Calculated properties

[PBEsol] Co2LiH2 in P-3m1, trigonal: heat of formation = -0.13 eV/atom
[HSE06] WCa3O6 in P2_1/c, monoclinic: computed bandgap = 4.76 eV; vs measured: band gap 3.6 eV (powder, diffuse reflectance)
[r2SCAN+rVV10] VNiRb2Cl6 in Fm-3m, cubic: mass density = 3.50 g/cc, energy above the convex hull of competing phases = 58 meV atom⁻¹, energy of cohesion = 3.72 eV/atom
[the RPA on the volume (on PBEsol's orbitals)] BeNaAs in P6_3/mmc, hexagonal: V_RPA = 18.75 Å³/atom; vs measured: volume 18.85 Å³/atom (diffraction)
[r2SCAN] MoTiB8 in Pmmm, orthorhombic: heat of formation = -0.20 eV/atom
[PBE] CrNa2Se2 in Cmcm, orthorhombic: heat of formation = -0.74 eV/atom
[r2SCAN+D4] S2Cl2 in Fdd2, orthorhombic: atomic volume = 27.3 Å³/atom
[r2SCAN+rVV10] BiAs3Te6 in R-3m, rhombohedral: atomic volume = 29.7 Å³/atom
[r2SCAN] PdBF7 in P3m1, trigonal: mass density = 3.59 g/cc, energy above the convex hull of competing phases = 71 meV atom⁻¹, energy of cohesion = 3.85 eV/atom
[PBE] LaBiMn2O6 in Imm2: maximum local magnetic moment = 3.29 Bohr magnetons, saturation magnetization = 0.76 T, Fermi-level spin polarization magnitude = 100 %, FM stabilisation energy against the most favourable competing order = 32 meV per magnetic atom
[r2SCAN+U] Fe4MnSrO8 in P-31m, trigonal: computed smallest direct gap = 2.35 eV
[r2SCAN+rVV10] RuAlO4 in P2_1/c, monoclinic: maximum local magnetic moment = 1.40 Bohr magnetons, saturation magnetization = 0.00 T, FM stabilisation energy against the most favourable competing order = -171 meV per magnetic atom
[r2SCAN+U] WNiLaNaO6 in P2_1/m, monoclinic: mass density = 6.97 g/cc
[r2SCAN] Cu2Re3Ti2 in I4/mmm, tetragonal: atomic volume = 14.1 Å³/atom
[r2SCAN] SrCaGe in Pnma: heat of formation = -0.67 eV/atom
[r2SCAN] GdCo2Ni4Si4 in Amm2: heat of formation = -0.60 eV/atom
[r2SCAN] cubic Laves phase BiAu2: mass density = 15.49 g/cc, energy of cohesion = 3.02 eV/atom, total DOS at the Fermi energy = 0.21 per eV per atom; vs measured: density 15.46 g/cm³ (maldonite)
[r2SCAN+U] CuMoF8 in P21: computed bandgap = 0.56 eV
[r2SCAN+rVV10] Mg4Ni2Be in I4/mmm: mass density = 3.14 g/cc, energy of cohesion = 2.91 eV/atom, total DOS at the Fermi energy = 0.597 per eV per atom
[r2SCANh] TaAcRa2O6 in C2/m, monoclinic: heat of formation = -3.28 eV/atom
[r2SCAN] cubic PtK2Br6: atomic volume = 31.1 Å³/atom; vs measured: volume 30.80 Å³/atom (diffraction)
[r2SCAN+U] WFeSr2O6 in P2_1/c, monoclinic: mass density = 6.70 g/cc, energy above the convex hull of competing phases = -36 meV atom⁻¹
[r2SCAN+U] BaFe4O7 in P63/m: maximum local magnetic moment = 3.95 Bohr magnetons, saturation magnetization = 0.00 T, FM stabilisation energy against the most favourable competing order = -281 meV per magnetic atom
[r2SCAN] Fe2SrP2 in I4/mmm, tetragonal: atomic volume = 17.7 Å³/atom